Ho4Ni2InGe4 (C2/m): theory against experiment

Volume: calculated: r2SCAN meta-GGA 19.38 Å³/atom; DFT (PBE) 19.76 Å³/atom | lab: 19.50 Å³/atom (293 K, diffraction)